DFT results

tetragonal ordered CsCl0.5Br0.5 [P4/mmm, #123] was studied in HSE, where its calculated lowest direct bandgap equals 6.106 eV. Within MACE-MPA-0 (machine-learned potential), tetragonal PbTi2SnO6 (lead titanium tin oxide) [P4mm, #99] (remark: doubtful: it relaxed to a cell whose proportions differ from the given one's by over 8%) is found to have an elastic tensor component C44 of 25.95 GPa, a ν (Hill average) of 0.265, an aggregate compressional wave velocity VP of 4.478 km s⁻¹, a S-wave velocity of the polycrystalline material of 2.534 km s⁻¹ and an elastic Debye temperature θD of 343.5 K. Within HSE, monoclinic Li7Mn4CoO12 (lithium manganese cobalt oxide) [C2, #5] (remark: not the ground state) is found to have a total magnetic moment per atom of 0.58 μB/atom. orthorhombic MnSrOTe [Cmcm, #63] was studied in r²SCAN (remark: doubtful: it includes the strain energy of another functional's geometry), where its enthalpy of formation equals -1.59 eV atom⁻¹. Within PW91, AlVO2Se2 [Cmmm] (on the lattice of AlTaO2Se2) is found to have a total magnetic moment per atom of 0.17 μB/atom. Within r²SCAN, orthorhombic magnesium metastannate [Pnma, #62] is found to have a calculated energy band gap of 3.00 eV. Experimentally, MgSnO3 (phase not stated) has an optical gap of 3.38 eV (film, direct allowed, spray-deposited from 1:1 Mg:Sn solution, annealed at 500 C, Tauc plot). Within vdW-DF-C09, SrZrO3 [P4/mbm] is found to have an atomic volume of 13.9 Å³/atom. As measured, SrZrO3 (Pnma) has a volume of 13.79 Å³/atom (diffraction). Within PET-OMAD-S (machine-learned potential), orthorhombic Ru2Rh intermetallic [Cmcm, #63] (-3% (100) biaxial strain) is found to have an E(ε) − E(0) of 51.37 meV/atom and a ⟨σ∥⟩ (tension positive) of -21.16 GPa. Within r2SCAN+rVV10, a sheet of BiSb3Te6 is found to have an electron affinity (EA) of 4.20 eV. double perovskite WCrSr2O6 was studied in GGA-PBEsol, where its density of states N(E) averaged over approximately EF ± 0.2 eV equals 0.146 states/eV per atom, its spin polarisation near the Fermi level equals -100 % and its largest single-site spin moment (m_max) equals 2.208 μ_B. rhombohedral Mn2NiAuAs2 (manganese nickel gold arsenide) [R3m, #160] was studied in PET-OMat-S (machine-learned potential), where its bulk modulus K equals 95 GPa. Within GGA-PBEsol, tetragonal ZrTi2N3 (zirconium titanium nitride) [I4/mmm, #139] ((001) plane strained biaxially by +2%, remaining dimensions unchanged) is found to have a lowest Γ-point phonon frequency excluding acoustic modes (imaginary reported as negative) of 184.7 cm^-1. trigonal silicon dicarbide [P-3m1, #164] was studied in Tersoff (force field), where its lowest Γ-point phonon frequency excluding acoustic modes (imaginary reported as negative) equals 270.0 cm^-1. monoclinic ZrTa2C3 (zirconium tantalum carbide) [C2/m, #12] (atomic ordering with C2/m symmetry) was studied in LDA, where its enthalpy of formation equals -0.86 eV atom⁻¹. Within PET-OMat-S+D3(BJ) (machine-learned potential), CuPt-ordered InP0.5As0.5 [R3m, #160] is found to have an enthalpy of formation of -0.17 eV atom⁻¹. Within HSE, NaAuC2N2 [R-3] is found to have a calculated lowest direct bandgap of 2.235 eV.